ZrTeSe2 [Pm] by HSE06+D3(BJ) => calculated E_gap 0.00 eV
Ti2Nb2CrN5 [R-3m], R-3m order with 43% unlike pairs by MACE-MPA-0 (machine-learned potential) => θ_D from elastic constants 657.9 K
Pb3Hg5S8 [P3m1] by WC (remark: doubtful: the gap is so narrow that the bands may be crossed or inverted) => calculated E_gap 0.09 eV
Sc5AlB2N8 [P3m1], at 3 GPa by DFT (PBEsol) => V/N 11.5 A^3/atom
La2AlLuO6 [Pm] by HSE06@PBE => calculated smallest direct gap 5.165 eV
C4H12Br4FeAs [F-43m], +4.5% shear strain between [001] and [110] by revPBE0 => magnetic moment 0.23 μB/atom
V2PdAuS4 [P312] by DFT (r2SCAN) => density of states N(E) averaged over approximately E_F ± 0.4 eV 0.459 states/eV per atom
sodium aurate [Cmcm], +3% uniaxial strain along [010] by DFT (PBEsol) => CBM effective mass 0.72 m_0
rock-salt stannous telluride by hybrid DFT (HSE06) => V/N 32.1 A^3/atom [measured: volume = 31.55 Å³/atom (diffraction)]
Pt4SiGe3 [Pm], +2% biaxial strain in the (100) plane by DFT (r2SCAN) => calculated E_gap 0.00 eV
C4Cl6 [C2/m] by DD-PBE0 => calculated smallest direct gap 7.807 eV
YMn2SnSi [I4mm] by DFT (PBEsol) (remark: not the ground state) => E_f -0.41 eV atom⁻¹
ZrRuCoGa [F-43m] by PET-OMat-S (machine-learned potential) => modulus of rigidity (Hill average) 79.34 GPa, Young's modulus (Voigt–Reuss–Hill average) 207.4 GPa, elastic stiffness coefficient c11 278.6 GPa, elastic stiffness coefficient c12 129.1 GPa, elastic stiffness coefficient c44 82.57 GPa, Poisson's ratio (Voigt–Reuss–Hill average) 0.307
YPd5Se [P4/mmm], -1.5% uniaxial strain along [001] by PET-OMAD-S (machine-learned potential) => V/N 16.7 A^3/atom
In6N3P2As [Pmm2] by r2SCAN+D4 => density of states N(E) averaged over approximately E_F ± 0.4 eV 0.168 states/eV per atom
CuPS3 [P42/mnm], at 2 GPa by DFT (r2SCAN) => hole eff. mass (directional harmonic avg.) 1.328 m_0
CaIrO3 [P6322] by OFR2 => calculated E_gap 0.00 eV [measured: CaIrO3 (post-perovskite, Cmcm): band gap = 0.34 eV (resistivity)]
CsSn2Br5 [I4/mcm], -3% uniaxial strain along [110] by DFT (r2SCAN) (remark: doubtful) => CBM effective mass 0.41 m_0
TiW2Mn [P4/nmm], +2.4% biaxial strain in the (001) plane by DFT (PBEsol) => calculated E_gap 0.00 eV
USSe [Pnma], +1.5% uniaxial strain along [100], other dimensions held by MVS (remark: doubtful: the cells may be in different spin or electronic states, so their differences needn't come from the stated change) => magnetic moment 0.67 μB/atom [measured: unstrained USSe (Pnma): saturation moment per atom = 0.5 μB (magnetisation)]
Hf2Zr3N4 [P-3m1] by SevenNet-l3i5 (machine-learned potential) => E_f -1.62 eV atom⁻¹
yttrium platinum borocarbide [I4/mmm] by hybrid DFT (HSE06) => calculated E_gap 0.00 eV [measured: band gap = 0 eV (LuNi2B2C type, a metal, no gap)]
Pd6AuCu [P4/mmm], +2.4% uniaxial strain along [001], other dimensions held by DFT (r2SCAN) => density of states N(E) averaged over approximately E_F ± 0.2 eV 1.009 states/eV per atom, E_strain 5.687 meV atom⁻¹, uniaxial stress σ (positive in tension) 4.877 GPa
NaLi2AcBi2 [P-3m1] by PET-OMat-S (machine-learned potential) => lowest ω_opt(Γ) (< 0 if imaginary) 62.35 cm⁻¹